Calculated properties

AuNaS [P4₂/ncm, No. 138] / r²SCAN+rVV10 / magnetic moment 0.0 μB/atom
BrO₄Yb₃ [Cmcm, No. 63] / r²SCAN+rVV10 / largest atomic moment 0.93 μB / magnetisation 0.29 T / lead of parallel spins over the best other order 1 meV per magnetic atom
LiTiNiAl [F-43m] / DFT-PBE / formation energy -0.5 eV/atom
CdCrO₇S [P1̄, No. 2] / DFT-r2SCAN / shear modulus 9 GPa / Young's modulus 22 GPa
FeNiP [P21/m] / DFT-r2SCAN / volume 11 Å³/atom
Lu₃Pt [Pm3̄m, No. 221] / DFT-PBE / formation energy -0.4 eV/atom
I₆La₂Sr [Fmmm, No. 69], spin polarization neglected / r²SCAN+rVV10 / formation energy -1.7 eV/atom
MgO₂ [Pa3̄, No. 205] / PBE0 / calculated least direct gap 7.47 eV / density 3.31 g/cm³ / energy above competing phases 142 meV/atom [experiment: density = 3.3 g/cm³; MgO2 (Pa-3): optical gap = 4.41 eV (nanostructure, UV-Vis absorption)]
B₃BiClS₄ [P1̄, No. 2] / r²SCAN+rVV10 / formation energy -0.5 eV/atom
Cs2Hg6Te7 [P42nm] / r²SCAN+rVV10 / formation energy -0.4 eV/atom
AlCu₂GaTe₄ [I4̄, No. 82] / DFT-r2SCAN / magnetic moment 0.0 μB/atom
Cl₆Cs₂LiSc [Fm3̄m, No. 225] / DFT-HSE06 / calculated least direct gap 5.38 eV